[DFT (PBE)] rhombohedral bismuth: volume = 36.8 Å³/atom [measured: volume 35.39 Å³/atom (diffraction)]
[PET-MAD-S 1.6 (machine-learned potential)] monoclinic HfN8Ti6Zr (P2/m, monoclinic): shear modulus (Hill average) = 148.3 GPa, Young's modulus (Hill average) = 369.9 GPa, highest zone-centre vibration of the computed cell = 562.5 cm⁻¹, energy of mixing from ZrTi3N4 and HfTi3N4 in the R-3m structure = -0.397 meV/atom, Poisson's ratio (Hill average) = 0.247, longitudinal speed of sound in a polycrystal = 8.024 km/s
[DFT (PBEsol)] (11-20)-oriented trigonal GaN2Sc surface (P3m1, trigonal), film 10.2 angstroms in thickness (remark: doubtful: it includes the strain energy of another functional's geometry): surface energy = 1.47 J/m2
[DFT (PBEsol)] Ga3AlO6 (Cm): lattice constant a = 12.20 Å, lattice constant b = 3.025 Å, lattice constant c = 5.768 Å